Simulation summary

With LDA, we obtain for delta-TaN [Fm-3m, cubic] a volume of 10 Å³/atom. In the lab, TaN (P6/mmm) shows a volume of 11.31 Å³/atom (diffraction). With GFN1-xTB (tight binding), we obtain for a 2D form of PtS2 a mean in-plane Young's modulus of the sheet of 50.73 N/m. Calculations on KScO2 [R-3m] (+1.6% biaxial strain in the (0001) plane, other dimensions held) with MACE-MPA-0 (machine-learned potential) (remark: without LO-TO splitting) yield a top optical phonon of 485 cm-1. Calculations on B1 CsBr (1 GPa) with PBE0 yield a calculated smallest direct gap of 6.519 eV. Experimentally, CsBr (Pm-3m) at ambient pressure has a band gap of 7.3 eV. Calculations on Sb2Se2Te [R-3m] (+2% biaxial strain in the (0001) plane, other dimensions held) with PBE+D3(BJ) yield an energy relative to the unstrained cell of 7.264 meV/atom and a mean in-plane stress, positive in tension of 2.045 GPa. With PBE0, we obtain for LaBaPI2 [P-6m2, hexagonal] (6 GPa) a calculated band gap of 1.3 eV. With RPBE, we obtain for WC-type VN [P-6m2, hexagonal] (remark: doubtful) a density of states within about 0.2 eV of the Fermi level of 0.147 states/eV per atom. Calculations on a 2D form of Cu2MnBr6 (+1.5% in-plane biaxial strain) with PET-OMat-S (machine-learned potential) yield an energy relative to the unstrained cell of 1.022 meV/atom and a mean in-plane stress, positive in tension of 0.237 N/m. Calculations on AuGaSTe [Pm, monoclinic] with PET-OMat-S (machine-learned potential) yield a bulk modulus of 16 GPa. With PBE, we obtain for Ga6Al2NP7 [Pm, monoclinic] ((100)-plane biaxial strain: +1.6%) a longest distance from P to its first shell of neighbours of 2.467 Å and a strain normal to the (100) plane of -0.921 %. With PBE, we obtain for NbW [Cmm2, orthorhombic] a density of states within about 0.2 eV of the Fermi level of 0.653 states/eV per atom. Calculations on FeCoPdAu [Pmmm, orthorhombic] with PBEsol yield a net moment of 1.3 μB/atom.